- TaCu5 [#123]: r2SCAN+SOC electronic density of states near the Fermi level (within about 0.2 eV) 0.494 states/eV per atom
- InGaTe3 [Cmc21]: PET-OMat-S+D3(BJ) (machine-learned potential) volume 31.7 Å^3/atom
- CuY3N2S2 [P-4m2]: mTASK me* 1.95 m0
- cotunnite-type stannous chloride: TPSSh theoretical Eg (direct) 4.132 eV; vs lab value: band gap 3.9 eV
- KAgSe [#129]: PET-MAD-S 1.6 (machine-learned potential) volume 26.2 Å^3/atom; vs lab value: volume 25.84 Å³/atom (diffraction)
- Sc2Co3Ga [#166], at p = 10 GPa: HSE06 volume 13.1 Å^3/atom
- ordered KLiSe0.5Te0.5 [#99], ε_[110] = +1.2%, uniaxial: HISS (remark: without LO-TO splitting) maximum zone-center phonon frequency (no LO-TO splitting) 352 cm⁻¹
- ordered Hf0.5Ti0.5GeO4 [#82]: r2SCAN+D3(BJ)-ATM theoretical E_gap 3.03 eV
- Ag2PbO2 [C2/c], +1.2% biaxial strain in the (010) plane: PET-OMat-S (machine-learned potential) volume 18.6 Å^3/atom; vs lab value: unstrained Ag2PbO2 (C2/c): volume 17.30 Å³/atom (diffraction)
- solid hydrogen peroxide (HO): DD-RSH-CAM theoretical Eg (direct) 11.19 eV
- Ca2Co2AgAuGe4 [#21]: PBEsol (remark: not the ground state) mean Ag–neighbor distance (4 nearest neighbors) 2.466 Å
- AuCuCoSn [P3m1], at 15 GPa: r2SCAN ρλ perpendicular to the c-axis 11.49 10⁻¹⁶ Ω m², ρ0λ along c 17.90 10⁻¹⁶ Ω m²